Simulation summary

We ran DFT (r2SCAN) on cubic Ge3Sn (Fm-3m, no. 225) and found that its N(E) within ~0.2 eV of E_F is 0.570 states/eV per atom.
We ran DFT (r2SCAN) on orthorhombic PdSn3 (Cmce, no. 64) (ε_biax = -0.5% in the (001) plane) and found that its length of lattice vector a is 17.24 Å, its b lattice parameter is 6.477 Å, its c-axis length is 6.558 Å, its mass density is 8.393 g/cm3, its mean nearest-neighbour (NN) spacing is 2.817 Å and its shortest Pd–neighbor distance in the first coordination shell is 2.806 Å. In the lab, PdSn3 (Cmce) shows a = 17.2, b = 6.47, c = 6.5 Å (diffraction, on the paper's own axes).
We ran r²SCAN+SOC on monoclinic AgAuPd8 (P2/m, no. 10) and found that its N(E) within ~0.2 eV of E_F is 1.608 states/eV per atom.
We ran DFT (r2SCAN) on TiCoPtAl (I-4m2) and found that its cell volume per atom is 13.6 Å³/atom.